Crystal  Space group  Case  experimental value  Theory  Volume [Å³ per atom]
Zn₂Ge₂P₃Sb  C2, no. 5  -  -  PET-OMAD-S (machine-learned potential)  21.5
ordered Zn₀.₅Hg₀.₅Te  Pmn2₁, no. 31  pressure: 1 GPa  -  PBEsol+D3(BJ)  29.3
NbSi  Pnma, no. 62  -  -  DFT (PBEsol)  15.2
Sc3ZnC  Pm-3m  -  -  HSE06 hybrid DFT  18.3
A15 Nb₃Rh  -  under uniaxial strain of -0.5% in the [110] direction  unstrained Nb3Rh (Pm-3n): volume = 16.73 Å³/atom (diffraction)  HSE06 hybrid DFT  16.8
Ba2CdB2O6  C2/m  -  -  HISS  13.5
Ba6SSe3Te2  C2/m  -  -  DFT (PBEsol)  36.7
Al₂B₃N₅  I4̄m2, no. 119  pressure: 10 GPa  -  HSE06 hybrid DFT  7.3